DFT results

Crystal & Symmetry & System & Functional & Remark & Result & measured \\
\hline
VInSrO$_4$ & #107 & at 5 GPa & r2SCAN & - & cell parameter a 3.762 angstrom; c 12.49 angstrom; theoretical density 5.965 g/cm³; avg. NN distance r$_{NN}$ 2.049 angstrom & - \\
wurtzite ZnSe & #186 & +0.75% biaxial strain in the (0001) plane & PBEsol & - & m$_e$* 0.09 m_e & unstrained ZnSe (cubic, F-43m): electron mass = 0.16 m_e \\
CaBi2SnO6 & R-3 & +0.75% biaxial strain in the (0001) plane & PBE & - & average volume per atom 15.8 Å3/atom & - \\
TlCr$_2$ & #139 & +3% biaxial strain in the (001) plane, other dimensions held & PET-MAD-S 1.6 (machine-learned potential) & - & lowest zone-center optical phonon frequency (negative if imaginary) -43.75 1/cm & - \\
NiPtIrFe$_3$ & #99 & - & PBEsol & not the ground state & average volume per atom 12.6 Å3/atom & - \\
Sn$_2$Cu$_3$Co$_3$ & #25 & - & PBEsol & - & DOS near E$_F$ (about ±0.2 eV) 0.910 states/eV per atom; spin polarization near E$_F$ -43.61 %; maximum atom-resolved spin moment 1.007 μ_B & - \\
AlIn$_5$Li$_6$ & #156 & - & LDA & - & average volume per atom 18.1 Å3/atom & - \\
Si2C3 & I-4m2 & -1.2% uniaxial strain along [001] & r2SCAN & - & m$_e$* 0.36 m_e & - \\
SnS & #129 & - & rev-vdW-DF2 & doubtful & lowest zone-center optical phonon frequency (negative if imaginary) 62.90 1/cm & - \\
Co$_3$Rh & #221 & - & r2SCAN & - & DOS near E$_F$ (about ±0.2 eV) 0.777 states/eV per atom; mean Fermi speed 4.112 10⁵ m/s; spin polarization near E$_F$ -62.87 %; maximum atom-resolved spin moment 2.061 μ_B & - \\
cubic perovskite SnPbO$_3$ & - & - & WC & - & average volume per atom 13.8 Å3/atom & SnPbO3 (Fd-3m): volume = 15.39 Å³/atom (diffraction) \\
NiCo$_2$Si$_6$ & #164 & - & optB88-vdW & - & DOS near E$_F$ (about ±0.2 eV) 0.227 states/eV per atom & - \\